First-principles data

Formula	Symmetry	Case	Theory	Result	measured
Ti4Nb4C5	Cm, No. 8	-	DFT (PBEsol)	lattice constant a 10.56 Å; lattice constant b 6.150 Å; unit-cell parameter c 6.114 Å; ρ_calc 6.348 g/cm^3; mean nearest-neighbour (NN) spacing 2.122 Å; conventional unit-cell parameter β 124.8 deg	-
SnPbSeTe	P4/mmm, No. 123	-	DFT (r2SCAN)	lattice constant a 4.466 Å; unit-cell parameter c 6.278 Å; ρ_calc 7.063 g/cm^3; mean nearest-neighbour (NN) spacing 3.139 Å; shortest Te–neighbor distance in the first coordination shell 3.139 Å; longest Te–X distance (X = first-shell neighbor) 3.158 Å	-
MoReSSe3	P3m1	at 4 GPa	PBE+D3(BJ)	lattice constant a 3.186 Å; unit-cell parameter c 12.10 Å; ρ_calc 8.599 g/cm^3; mean nearest-neighbour (NN) spacing 2.467 Å; shortest Re–neighbor distance in the first coordination shell 2.362 Å; longest Re–X distance (X = first-shell neighbor) 2.558 Å	-
LaYAl2S6	R32, No. 155	+1.2% biaxial strain parallel to (0001)	DFT (PBEsol)	lattice constant a 6.754 Å; unit-cell parameter c 14.96 Å; ρ_calc 3.996 g/cm^3; mean nearest-neighbour (NN) spacing 2.466 Å; shortest Y–neighbor distance in the first coordination shell 2.700 Å; longest Y–X distance (X = first-shell neighbor) 2.700 Å	-
Ga3AlN2As2	Cmm2	-1% biaxial strain in the (001) plane	DFT (PBEsol)	lattice constant a 7.042 Å; lattice constant b 7.117 Å; unit-cell parameter c 5.135 Å; ρ_calc 5.342 g/cm^3; mean nearest-neighbour (NN) spacing 2.094 Å; shortest Ga–neighbor distance in the first coordination shell 2.054 Å	-
WMo3	Pmma	-	DFT (PBEsol)	lattice constant a 3.138 Å; lattice constant b 4.438 Å; unit-cell parameter c 8.878 Å; ρ_calc 12.67 g/cm^3; mean nearest-neighbour (NN) spacing 2.715 Å	-
W3O5Se4	Amm2, No. 38	at p = 2 GPa	rev-vdW-DF2	lattice constant a 3.703 Å; lattice constant b 7.538 Å; unit-cell parameter c 18.17 Å; ρ_calc 6.203 g/cm^3; mean nearest-neighbour (NN) spacing 2.025 Å; shortest W–neighbor distance in the first coordination shell 1.744 Å	-
Cu2CdHfO4	P-3m1, No. 164	-	DFT (PBE)	lattice constant a 3.429 Å; unit-cell parameter c 11.36 Å; ρ_calc 6.918 g/cm^3; mean nearest-neighbour (NN) spacing 1.912 Å	-
CdTiPAs	R3m, No. 160	-2% biaxial strain parallel to (0001)	DFT (PBEsol)	lattice constant a 4.113 Å; unit-cell parameter c 19.52 Å; ρ_calc 4.638 g/cm^3; mean nearest-neighbour (NN) spacing 2.381 Å; shortest As–neighbor distance in the first coordination shell 2.498 Å; longest As–X distance (X = first-shell neighbor) 2.689 Å	-
PbZrO2Se	P4/mmm, No. 123	-	DFT (PBE)	lattice constant a 4.177 Å; unit-cell parameter c 5.529 Å; ρ_calc 7.049 g/cm^3; mean nearest-neighbour (NN) spacing 2.397 Å	-
cubic tungsten(VI) oxide	-	-1.5% [111] uniaxial strain	DFT (PBE)	lattice constant a 3.818 Å; ρ_calc 6.920 g/cm^3; mean nearest-neighbour (NN) spacing 1.909 Å; shortest O–neighbor distance in the first coordination shell 1.909 Å; longest O–X distance (X = first-shell neighbor) 1.909 Å; average lateral strain 0.550 %	unstrained WO3 (Pm-3m): a = 3.772 Å (powder); unstrained WO3 (monoclinic, P21/c): density 7.2 g/cm³
ordered Cd0.5Zn0.5S0.5Se0.5	P3m1, No. 156	-0.5% biaxial strain parallel to (0001)	DFT (PBE)	lattice constant a 4.099 Å; unit-cell parameter c 6.783 Å; ρ_calc 4.859 g/cm^3; mean nearest-neighbour (NN) spacing 2.438 Å; shortest Cd–neighbor distance in the first coordination shell 2.545 Å; longest Cd–X distance (X = first-shell neighbor) 2.674 Å	-
CoNiGeSi	P2_1, No. 4	-	DFT (PBE)	lattice constant a 4.579 Å; lattice constant b 4.559 Å; unit-cell parameter c 4.589 Å; ρ_calc 7.570 g/cm^3; mean nearest-neighbour (NN) spacing 2.373 Å; conventional unit-cell parameter β 90.51 deg	-
Si8Ge3C3Sn2	P3m1, No. 156	+2% [0001] uniaxial strain	DFT (PBE)	lattice constant a 3.697 Å; unit-cell parameter c 25.63 Å; ρ_calc 3.918 g/cm^3; mean nearest-neighbour (NN) spacing 2.206 Å; shortest C–neighbor distance in the first coordination shell 1.890 Å; longest C–X distance (X = first-shell neighbor) 2.248 Å	-
ordered WGe0.2Si1.8	Fmm2, No. 42	-2% biaxial strain parallel to (001)	DFT (PBE)	lattice constant a 4.495 Å; lattice constant b 22.47 Å; unit-cell parameter c 7.969 Å; ρ_calc 10.27 g/cm^3; mean nearest-neighbour (NN) spacing 2.591 Å; shortest Si–neighbor distance in the first coordination shell 2.578 Å	-
ordered Hf0.75Zr0.25O2	Amm2, No. 38	-1.6% [100] uniaxial strain	DFT (PBEsol)	lattice constant a 3.515 Å; lattice constant b 7.212 Å; unit-cell parameter c 10.31 Å; ρ_calc 9.588 g/cm^3; mean nearest-neighbour (NN) spacing 2.067 Å; shortest Zr–neighbor distance in the first coordination shell 2.059 Å	-